Computed values

Au$_{3}$NbSeS$_{2}$Te (No. 8); PBEsol+DMFT; calculated band gap 0.81 eV
Be$_{2}$CuGaS$_{4}$ (No. 121); PET-MAD-S 1.6 (machine-learned potential); bulk modulus 89 GPa
In3CrNi2O6 (C2/m); r2SCAN+rVV10; volume 12.2 Å³ per atom
NbVC (P21/m); GGA-PBEsol; volume 12.3 Å³ per atom
cubic ReO3 (Pm-3m), at 6 GPa; SOGGA; density of states within about 0.2 eV of the Fermi level 0.209 states/eV per atom; mean Fermi velocity 9.057 10⁵ m/s; Drude plasma energy (mean over directions) 5.887 eV; resistivity times mean free path, ρλ (mean over directions) 12.84 10⁻¹⁶ Ω m² [lab value: ReO3 (Pm-3m): plasma energy 5.5 eV (by Drude analysis of optical data, on a bulk sample)]
WCo$_{3}$Al$_{2}$ (No. 123), +0.75% biaxial strain in the (001) plane; GGA-PBEsol; calculated band gap 0.00 eV
chalcopyrite magnesium germanium diarsenide; GGA-PBEsol; elastic constant C33 67.44 GPa; elastic constant C44 36.26 GPa; Poisson's ratio (Hill average) 0.310; longitudinal speed of sound in a polycrystal 4.661 km/s; transverse speed of sound in a polycrystal 2.445 km/s; elastic Debye temperature 279.7 K
PdCu$_{7}$ (No. 225); GFN1-xTB (tight binding); volume 13.9 Å³ per atom